With DFT (LDA), we obtain for ScMnPt₂ (I4/mmm) (with the lattice vectors of TiMnPt₂) a density of states within about 0.2 eV of the Fermi energy of 0.596 states/eV per atom, a Fermi-surface average of v_F of 3.564 10⁵ m/s, a spin polarization near the Fermi level of -47.27 % and a largest on-site spin moment of 3.473 μB.

With BEEF-vdW, we obtain for SnGe₂ (P3̄m1) (biaxial ε_∥ = -0.5%, (0001) plane) a density of states within about 0.2 eV of the Fermi energy of 0.072 states/eV per atom, an elastic strain energy of 0.581 meV per atom and an average of the two in-plane principal stresses (tension taken as positive) of -0.540 GPa.

Calculations on Co₂FeSi (Fm3̄m) (ε_biax = +2.25% in the (001) plane, all other strains zero) with rSCAN yield a density of states within about 0.2 eV of the Fermi energy of 0.167 states/eV per atom, a Fermi-surface average of v_F of 9.375 10⁵ m/s, a spin polarization near the Fermi level of 76.96 % and a largest on-site spin moment of 3.120 μB. When unstrained Co2FeSi (L2_1 full Heusler, Fm-3m) is measured, the ordered moment is 2.6 μB (for Fe, 300 K, XMCD at L2).

With HSE03, we obtain for IrRu (I4₁/amd) a density of states within about 0.2 eV of the Fermi energy of 0.746 states/eV per atom and a Fermi-surface average of v_F of 7.343 10⁵ m/s.

Calculations on Nb₂CuCS₂ (P3m1) (under 7.5 GPa) with LAK yield a density of states within about 0.2 eV of the Fermi energy of 0.233 states/eV per atom.

Calculations on Cu4As (I4/m) (+2.4% uniaxial strain along [110]) with DFT-HSE06 yield a density of states within about 0.2 eV of the Fermi energy of 0.239 states/eV per atom, an elastic strain energy of 1.580 meV per atom and a σ (uniaxial, tension positive) of 1.447 GPa.

With DFT-PBEsol, we obtain for ordered GaAs₀.₂Sb₀.₈ (I4̄m2) (with the lattice vectors of In₅AsSb₄) a density of states within about 0.2 eV of the Fermi energy of 0.072 states/eV per atom.

Calculations on Zr₆AgP₂ (P6̄2m) with rMS-RPBEl yield a density of states within about 0.2 eV of the Fermi energy of 0.854 states/eV per atom.

Calculations on RuB (P6₃/mmc) with DFT (LDA) yield a density of states within about 0.2 eV of the Fermi energy of 0.244 states/eV per atom, a Fermi-surface average of v_F of 6.926 10⁵ m/s and a relative energy E_rel (reference: P6̄m2 structure) of 81.08 meV per atom.

Calculations on PtAl7 (P2/m) with WC yield a density of states within about 0.2 eV of the Fermi energy of 0.368 states/eV per atom.

With HISS, we obtain for B19 MoRh ([010] axis strained uniaxially by -1.2%) a density of states within about 0.2 eV of the Fermi energy of 0.593 states/eV per atom, a Fermi-surface average of v_F of 6.613 10⁵ m/s, an elastic strain energy of 3.489 meV per atom and a σ (uniaxial, tension positive) of -6.413 GPa.

Calculations on YScZn₄ (C2/m) with DFT-HSE06 yield a density of states within about 0.2 eV of the Fermi energy of 0.413 states/eV per atom.

With DFT-PBEsol, we obtain for V3WGa2C2 (P3m1) a density of states within about 0.2 eV of the Fermi energy of 0.557 states/eV per atom, a Hill shear modulus of 129.3 GPa, a Hill-averaged Young's modulus of 319.6 GPa, a stiffness matrix element C11 of 357.4 GPa, a stiffness matrix element C12 of 88.62 GPa and a stiffness matrix element C13 of 149.5 GPa.

Calculations on SrCr₂C₂ (I4/mmm) (ε_biax = +1% in the (001) plane, all other strains zero) with DFT-PBEsol yield a density of states within about 0.2 eV of the Fermi energy of 0.887 states/eV per atom, a largest on-site spin moment of 0.000 μB, an elastic strain energy of 2.233 meV per atom and an average of the two in-plane principal stresses (tension taken as positive) of 2.872 GPa.

With DFT-PBEsol, we obtain for Zn₄SnS₃Se₂ (Imm2) a density of states within about 0.2 eV of the Fermi energy of 0.132 states/eV per atom.

Calculations on Zr₂GeN (P6₃/mmc) with r²SCAN+SOC yield a density of states within about 0.2 eV of the Fermi energy of 0.399 states/eV per atom.

Calculations on MgYNi2Bi2 (P-3m1) with AM05 yield a density of states within about 0.2 eV of the Fermi energy of 0.420 states/eV per atom.

Calculations on W₂Nb (Cmcm) with DFT-PBEsol yield a density of states within about 0.2 eV of the Fermi energy of 0.413 states/eV per atom.

Calculations on C15 TiCr₂ (biaxial ε_∥ = +3%, (001) plane) with OFR2 yield a density of states within about 0.2 eV of the Fermi energy of 0.561 states/eV per atom, an elastic strain energy of 18.78 meV per atom and an average of the two in-plane principal stresses (tension taken as positive) of 7.497 GPa.

Calculations on TaNb3AsBi3 (Pmm2) (+2.4% uniaxial strain along [010]) with DFT-HSE06 yield a density of states within about 0.2 eV of the Fermi energy of 0.215 states/eV per atom, an elastic strain energy of 4.314 meV per atom and a σ (uniaxial, tension positive) of 2.641 GPa.

With optB88-vdW, we obtain for TiW₃B₄ (Pmm2) a density of states within about 0.2 eV of the Fermi energy of 0.348 states/eV per atom.

With r²SCAN+rVV10, we obtain for VIr₂Zn (P4/mmm) (ε_biax = +2% in the (001) plane, all other strains zero) a density of states within about 0.2 eV of the Fermi energy of 0.747 states/eV per atom and a Fermi-surface average of v_F of 4.737 10⁵ m/s.

Calculations on LaCu₂Zn₂B (P4/mmm) with WC yield a density of states within about 0.2 eV of the Fermi energy of 0.585 states/eV per atom.

With DFT-r2SCAN, we obtain for Cu7Si (Fm-3m) (remark: doubtful: the k-mesh, or the interpolation on it, may be too coarse) a density of states within about 0.2 eV of the Fermi energy of 0.255 states/eV per atom.